Computed values

monoclinic Li$_2$MnO$_3$, at p = 12 GPa by DFT-PBEsol -> maximum local spin moment 2.734 μB; vs measured: Li2MnO3 (C2/m) at ambient pressure: ordered moment = 2.345 μB (for Mn, 6 K, neutron powder diffraction)
CoFe (I41/amd) by DFT-PBE -> DOS within ~0.2 eV of E$_F$ 1.032 states/eV per atom, spin polarisation near the Fermi level -54.35 %, maximum local spin moment 2.512 μB; vs measured: CoFe (Pm-3m): ordered moment = 2.8 μB (for Fe, ordered alloy, approximate, neutron diffraction and magnetization)
PbSrSn$_2$O$_6$ (Pmm2) by DFT-PBE -> electron effective mass m* 0.23 mₑ
TaNbO$_5$ (Pmn2$_1$), +1.5% isotropic strain within the (001) plane by SevenNet-0 (machine-learned potential) -> atomic volume 14.7 Å³ per atom
BaBrI (P3m1) by HSE06@PBE -> theoretical direct band gap 4.949 eV; vs measured: BaBrI (Pnma): optical gap = 5.35 eV (exciton peak in VUV luminescence excitation spectrum)
AsNbO$_4$ (Pna2$_1$) by revPBE -> electron effective mass m* 3.13 mₑ
Co2NiPtGe2Si2 (I4mm) by DFT-PBE (remark: doubtful) -> DOS within ~0.4 eV of E$_F$ 0.536 states/eV per atom
L12 Au$_3$Cu, uniaxially strained by +2% along [001], zero transverse strain by DFT-PBEsol -> lowest zone-center optical phonon frequency (negative if imaginary) 80.04 cm^-1
β-tin(IV) nitride by DFT (r2SCAN) -> polycrystalline shear modulus in the Voigt-Reuss-Hill approximation 38.36 GPa, Hill-averaged Young's modulus 104.5 GPa, stiffness matrix element C11 165.4 GPa, stiffness matrix element C12 112.9 GPa, stiffness matrix element C13 77.96 GPa; vs measured: Sn3N4 (γ, spinel, Fd-3m): shear modulus = 64 GPa (nanoindentation)
PbSn$_4$S$_5$ (I4/mmm), -1.5% isotropic strain within the (001) plane by DFT-PBEsol -> atomic volume 23.5 Å³ per atom
ordered Ta$_{0.5}$Nb$_{0.5}$P (Imm2), -1.6% isotropic strain within the (001) plane by DFT-PBE -> lowest zone-center optical phonon frequency (negative if imaginary) 160.6 cm^-1
ordered In$_{0.5}$Ga$_{0.5}$S (Pmn2$_1$) by hybrid DFT (HSE06) -> theoretical bandgap 2.20 eV
niobia (P2/m) by LAK (remark: doubtful: it includes the strain energy of another functional's geometry) -> ΔE (vs. I4/mmm phase) -141.3 meV/atom
Hf$_2$Nb$_2$CrN$_5$ (R3m), -4.5% isotropic strain within the (0001) plane by DFT-PBEsol -> cell length a 2.971 Å, length of lattice vector c 38.97 Å, calculated density 11.12 g/cc, average distance from each atom to its closest neighbor 2.134 Å, minimum distance from Hf to its nearest neighbors 2.169 Å, first-shell Hf bond distance (max.) 2.178 Å
WHfTe$_4$ (P3m1) by DFT (LDA) (remark: doubtful: it includes the strain energy of another functional's geometry) -> heat of formation -0.30 eV/atom
EuZnSn (Immm) by MACE-MPA-0 (machine-learned potential) -> lowest zone-center optical phonon frequency (negative if imaginary) -29.47 cm^-1
4H-germanium by GFN1-xTB (tight binding) (remark: without LO-TO splitting) -> highest Γ-point phonon frequency 228 cm^-1; vs measured: Ge (Fd-3m): highest zone-centre phonon = 301 cm⁻¹ (Raman spectroscopy)
CoNi4Si10 (R-3m), -2.4% biaxial strain in the (0001) plane by DFT (LDA) -> DOS within ~0.4 eV of E$_F$ 0.223 states/eV per atom, elastic strain energy 16.90 meV/atom, average in-plane stress (tensile positive) -9.040 GPa
KLaTi2O6 (I-42m), +1% uniaxial strain along [001] by DFT-PBEsol -> mean transverse strain ε$_{trans}$ -0.290 %
Li2S (Fm-3m), on the lattice of Li2Se by PET-OMAD-S+D3(BJ) (machine-learned potential) -> polycrystalline shear modulus in the Voigt-Reuss-Hill approximation 25.05 GPa, Hill-averaged Young's modulus 57.01 GPa, stiffness matrix element C11 62.24 GPa, stiffness matrix element C12 8.25 GPa, stiffness matrix element C44 23.83 GPa, ν$_H$ 0.138
MoSe2, sheet, -2% biaxial strain in its plane by HSE06@PBE -> theoretical bandgap 2.01 eV
BiSbSeTe2, sheet, -1% biaxial strain in its plane by WC -> CBM depth below vacuum 3.59 eV
ordered In$_{0.5}$Ga$_{0.5}$S$_{0.5}$Se$_{0.5}$, free-standing 2D crystal by DFT-PBE (remark: doubtful) -> CBM depth below vacuum 4.69 eV
HfZrO4 (Pban) by DFT-PBE -> theoretical direct band gap 4.411 eV